Simulation summary

BaHBrCl [Pm], at p = 4 GPa by r2SCAN+SOC → calculated bandgap 5.66 eV
AlCuBr4 [I-4] by HSE → calculated bandgap 4.18 eV [expt.: AlCuBr4 (P-42c): optical gap 4.39 eV (powder, diffuse reflectance onset)]
AlW [P63/mmc], using the TaAl cell parameters by HSE → calculated bandgap 0.00 eV
CoNiF2Br2 [Pm] by rVV10 → calculated bandgap 0.62 eV
LaYTa2O8 [P2], +2.4% biaxial strain in the (001) plane, other dimensions held by DD-RSH-CAM → calculated bandgap 6.86 eV
Al2GaInP4 [Cm] by WC → calculated bandgap 1.45 eV
calcite-type ScBO3 [R-3c] by r²SCAN → calculated bandgap 4.81 eV
BeSrSbH [P3m1] by HSE → calculated bandgap 1.97 eV
tetragonal SrHfO3 [I4/mcm], +1.5% biaxial strain in the (100) plane by HISS → calculated bandgap 6.39 eV [expt.: unstrained SrHfO3 (cubic perovskite, Pm-3m): band gap 6.1 eV]
In4CuNi [P4/mmm], at p = 6 GPa by HSE → calculated bandgap 0.00 eV
Rb2SrSnS4 [I-42m] by r2SCAN+D3(BJ) → calculated bandgap 2.94 eV
HgZn4STe4 [R3m] by LDA → calculated bandgap 0.00 eV